DFT results

Within HSE06, Cs5S2Cl in P21/c is found to have a computed energy gap of 3.05 eV.
Within r²SCAN, Mn2Se3 in R3m is found to have an E_form of -0.72 eV atom⁻¹.
MoAlBa2O6 in I4/mmm was studied in r2SCAN+U, where its magnetic moment per atom equals 0.00 μ_B/atom.
Within r²SCAN, BaAlF5 (barium pentafluoroaluminate) in C2/c is found to have a magnetic moment per atom of 0.00 μ_B/atom.
TaUB4 in Cmmm was studied in PBE, where its volume per atom equals 10.9 Å^3/atom.
Within PBE, Re2Hf in Fd-3m is found to have a volume per atom of 17.4 Å^3/atom.
Within r2SCAN+U with independent particles and HSE06's gap, where absorption reaches 1 per μm, Li2FeO3 in Fdd2 (gap: HSE06, wavelength: 589, thickness: 500) (remark: by direct transitions alone, 0.15 eV above the indirect gap) is found to have an absorption onset (α = 1 μm⁻¹) of 2.03 eV.
Within PBEsol+U+V (U and V by linear response), ordered Rb0.5Li0.5OsO3 in P63/mmc (element: Os) is found to have a highest PBEsol+U+V on-site magnetic moment of 1.11 Bohr magnetons.
YPbRbF6 in P-6 was studied in r²SCAN, where its E_form equals -3.51 eV atom⁻¹.
NbNTe in Pmmn was studied in r²SCAN, where its E_form equals -0.77 eV atom⁻¹.
hexagonal Li3P in P63/mmc was studied in LAK, where its crystallographic density Dx equals 1.48 g cm⁻³ and its energy relative to competing phases equals -126 meV/atom. In the lab, it shows a density of 1.43 g/cm³ (hexagonal).
Within r2SCAN+rVV10, VTa2O6 in P42/mnm is found to have an average discharge voltage to a 0.05 V cutoff vs. Li metal of 0.76 V, a specific capacity Q for Li at potentials ≥ 0.05 V of 632 mAh/g and a volume expansion on discharge to 0.05 V vs. Li metal of 86 %.
α-tin(II) sulfide was studied in rev-vdW-DF2, where its crystallographic density Dx equals 5.13 g cm⁻³ and its energy relative to competing phases equals 6 meV/atom. When it is measured, the density is 5.08 g/cm³ (orthorhombic).
hexagonal pentatantalum trisilicide was studied in r²SCAN, where its volume per atom equals 15.9 Å^3/atom. Experimentally, Ta5Si3 (I4/mcm) has a volume of 15.76 Å³/atom (diffraction).
Fe2O3 in P-1 was studied in r2SCAN+U, where its largest local moment equals 3.97 Bohr magnetons, its magnetisation μ0M equals 0.00 T and its magnetic energy difference ΔE = E_other − EFM (lowest-energy other order) equals -189 meV per magnetic atom. As measured, Fe2O3 (hematite, R-3c) has an ordered moment of 4.9 μB (for Fe, bulk). As measured, Fe2O3 (γ (spinel), Fd-3m) has a saturation magnetisation of 0.52 T.
Within HSE06, MgZnSb in P-3m1 is found to have a magnetic moment per atom of 0.00 μ_B/atom.